{"formula": "VTaO4", "sg": "Cmc2_1, no. 36", "xc": "GGA-PBEsol", "remark": "doubtful: the gap is so narrow that the bands may be inverted", "me* [m₀]": 1.19}
{"formula": "TaVN2", "sg": "P4/mmm, no. 123", "xc": "SCAN", "remark": "doubtful: it includes the strain energy of another functional's geometry", "ΔHf [eV/atom]": -1.06}
{"formula": "t-Te", "xc": "SevenNet-0 (machine-learned potential)", "remark": "doubtful: it relaxed to a cell whose proportions differ from the given one's by over 8%", "polycrystalline shear modulus in the Voigt-Reuss-Hill approximation [GPa]": 8.79, "aggregate Young's modulus Y (VRH) [GPa]": 24.98, "single-crystal elastic constant C11 [GPa]": 69.34, "single-crystal elastic constant C12 [GPa]": 44.15, "single-crystal elastic constant C44 [GPa]": 6.89, "Hill-averaged Poisson ratio": 0.421, "lab value": "shear modulus = 16.7 GPa (A8), Young's modulus = 43 GPa (trigonal), C11 = 34.4 GPa (single crystal), C12 = 9 GPa (single crystal, 293 K, ultrasonic), C44 = 30.9 GPa (at room temperature, on a single crystal), Poisson's ratio = 0.33 (hexagonal)"}
{"formula": "ZrSeTe", "sg": "P3m1, no. 156", "xc": "PBE+D3(BJ)", "single-crystal elastic constant C13 [GPa]": 12.68, "single-crystal elastic constant C33 [GPa]": 51.27, "single-crystal elastic constant C44 [GPa]": 17.98, "Hill-averaged Poisson ratio": 0.205}
{"formula": "LaYTa2O8", "sg": "P2, no. 3", "case": "under biaxial strain of -2% in the (010) plane", "xc": "GGA-PBEsol", "distance from tantalum to the furthest atom in its first coordination sphere [Å]": 2.190, "strain perpendicular to the (010) plane [%]": 2.121}
{"formula": "Ba2SnO4", "sg": "I4/mmm, no. 139", "case": "with the lattice vectors of Ba2PbO4", "xc": "GGA-PBEsol", "calculated minimum direct band gap [eV]": 2.567}
{"formula": "NbVO4", "sg": "Cmmm", "case": "+1.5% uniaxial strain along [001]", "xc": "GGA-PBEsol", "net magnetization [μB per atom]": 0.31}
{"formula": "PbSi2CGe2", "sg": "P3m1, no. 156", "xc": "GGA-PBE", "cell volume per atom [A^3/atom]": 19.2}